Crystal, Space group, Case, Functional, Remark, Result, expt.
Sr2Pt3Al4Ge, P-4m2, -, vdW-DF3-opt2, -, electronic DOS in a window of about ±0.4 eV centered on the Fermi energy 0.493 states/eV per atom, -
barium zinc bismuth antimonide BaZnBiSb, No. 12, "neutral Sb_Bi defect, 32-atom cell, from the pure elements", r²SCAN, -, defect formation enthalpy ΔHf -0.12 eV, -
strontium tin oxide (SrSnO3), No. 74, "P_O defect (4-fold site), 4.17% P", mBEEF, -, calculated largest eigenvalue gap in the neighborhood of the Fermi level 0.754 eV; calculated occupied-unoccupied gap 0.754 eV, undoped SrSnO3 (Pnma): band gap = 4.1 eV
MoPd2Si3, Pmc21, -, r²SCAN, -, volume 14.6 Å3/atom, -
cubic perovskite VCsF3, -, -, TASK, -, calculated largest eigenvalue gap in the neighborhood of the Fermi level 2.749 eV; calculated occupied-unoccupied gap 2.749 eV, -
hafnium nickel bismuth antimonide Hf2Ni2BiSb, No. 12, -, vdW-DF, "doubtful: the average over energy may be far from the value at the Fermi level itself, and can even change the other way", electronic DOS in a window of about ±0.4 eV centered on the Fermi energy 0.594 states/eV per atom, -
L12 AgPt3, No. 221, "(311) surface, 3.6 Å film", HSE, -, work function Φ 4.98 eV, -
tungsten indium oxide WInO4, No. 14, "F_O defect (2-fold site), 1 in 16", HISS, -, electronic DOS in a window of about ±0.4 eV centered on the Fermi energy 0.249 states/eV per atom, -
4H hexagonal perovskite CrBaO3, -, "La_Ba defect (site 1 of 2), 1 in 8", GGA-PBEsol, not the ground state, electronic DOS in a window of about ±0.4 eV centered on the Fermi energy 0.433 states/eV per atom; DOS spin polarization near EF 88.54 %; total spin magnetic moment of the cell 16.94 Bohr magnetons; largest on-site spin moment 1.951 Bohr magnetons, -
C15 TiCo2, Fd-3m, "Cr substituting for Ti, 1 in 8", HSE, -, substitutional energy -11.21 eV, -
TlCsTeSe2, No. 12, "(010) surface, 8.1 Å film", r²SCAN, -, surface energy 0.25 J/m², -
Sr-Pd-Zn compound Sr2PdZn, No. 160, "neutral Pd_Zn defect, 28-atom cell, from the pure elements", GGA-PBEsol, -, defect formation enthalpy ΔHf -0.29 eV, -
Yb-Au-In compound YbAuIn, No. 189, "(10-10) surface, 20.2 Å film", r²SCAN, -, surface energy 1.06 J/m², -
HgCd2SeTe2, No. 5, "As_Te defect, 1 in 8", HSE, doubtful: it includes the strain energy of another functional's geometry, substitutional energy 1.52 eV, -
discandium trisulfide (Sc2S3), No. 70, "(001) surface, 10.9 Å film", PET-MAD-S 1.6 (machine-learned potential), -, surface energy 0.62 J/m², -
Fr2AsOF5, No. 107, -, r²SCAN, -, effective mass of electrons 0.66 mₑ, -
calcium monoaluminate (CaAl2O4), No. 11, "Mn_Ca defect, 1 in 4", MGGAC, -, total spin magnetic moment of the cell 4.99 Bohr magnetons; largest on-site spin moment 4.613 Bohr magnetons, -
Ca-In-Ga compound Ca2In5Ga, No. 139, "Pb_In defect (next to 4 Ca, 2 Ga and 6 In), 1 in 20", MVS, -, electronic DOS in a window of about ±0.4 eV centered on the Fermi energy 0.429 states/eV per atom, -
K-Au-Sn compound K3AuSn4, No. 59, "neutral V_Sn defect (site 2 of 2), 32-atom cell, from the pure elements", r2SCAN+rVV10, -, defect formation enthalpy ΔHf 1.60 eV, -
stannite SnHgCu2Te4, -, "Ge_Sn defect, 1 in 4", MACE-MPA-0 (machine-learned potential), -, substitutional energy 0.34 eV, -
B2 RuTi, No. 221, "Nb_Ru defect, 1 in 16", HSE12s, -, electronic DOS in a window of about ±0.4 eV centered on the Fermi energy 0.327 states/eV per atom, -
Mn7Fe, Fm-3m, "V substituting for Mn (next to 12 Mn), 1 in 28", GGA-PBEsol, doubtful: the result may have an error that comes from the set-up or the analysis, DOS spin polarization near EF 5.84 %; total spin magnetic moment of the cell 0.934 Bohr magnetons, -
chromium silver sulfide Cr2AgS4, No. 141, "Zn_Ag defect, 1 in 4", GGA-PBEsol, -, "length of lattice vector a 7.033 Å; c 9.959 Å; ⟨dNN⟩ (dopant site, 4-fold coordination) 2.314 Å; change in average atomic volume -0.745 %", -
cesium copper cadmium selenide CsCuCdSe2, No. 12, "neutral V_Cu defect, 30-atom cell", HSE, -, calculated largest eigenvalue gap in the neighborhood of the Fermi level 2.405 eV; calculated occupied-unoccupied gap 0.000 eV; total spin magnetic moment of the cell 1 Bohr magnetons; largest on-site spin moment 0.148 Bohr magnetons, -
Mg-Ni-In compound MgNi2In, No. 194, "(10-10) surface, 11.1 Å film", GGA-PBEsol, -, work function Φ 4.54 eV, -
magnesium titanium oxide MgTi2O4, No. 141, -, PBEsol+DMFT, -, maximum PM-phase persistent d-shell moment 0.391 Bohr magnetons; max. d-shell μ_inst 1.347 Bohr magnetons, -
SnAg2STe2, No. 8, -, revPBE0, "doubtful: the k-points may have missed a band edge, or a crossing of bands", calculated largest eigenvalue gap in the neighborhood of the Fermi level 1.392 eV; calculated occupied-unoccupied gap 1.392 eV, -
niobium iron boride Nb2FeB2, No. 127, -, r2SCAN+rVV10, -, electronic DOS in a window of about ±0.4 eV centered on the Fermi energy 0.355 states/eV per atom; DOS spin polarization near EF 7.87 %; largest on-site spin moment 2.308 Bohr magnetons, -
Nb-Sn compound NbSn5, No. 51, "neutral V_Sn defect (8-fold site), 24-atom cell", HSE, -, electronic DOS in a window of about ±0.4 eV centered on the Fermi energy 0.401 states/eV per atom, -
indium gallium arsenide In3Ga2As5, No. 5, -, MACE-MPA-0 (machine-learned potential), without LO-TO splitting, highest Γ-point phonon frequency 235 cm⁻¹, "In0.6Ga0.4As (alloy, F-43m): highest zone-centre phonon = 255 cm⁻¹ (far-infrared reflectivity)"
Mg2SeTe, No. 166, "(11-20) surface, 10.0 Å film", MS0, -, electron affinity χ 3.87 eV, -
magnesium lead tin telluride MgPbSn2Te4, No. 10, -, HSE, -, calculated largest eigenvalue gap in the neighborhood of the Fermi level 0.321 eV; calculated occupied-unoccupied gap 0.321 eV, -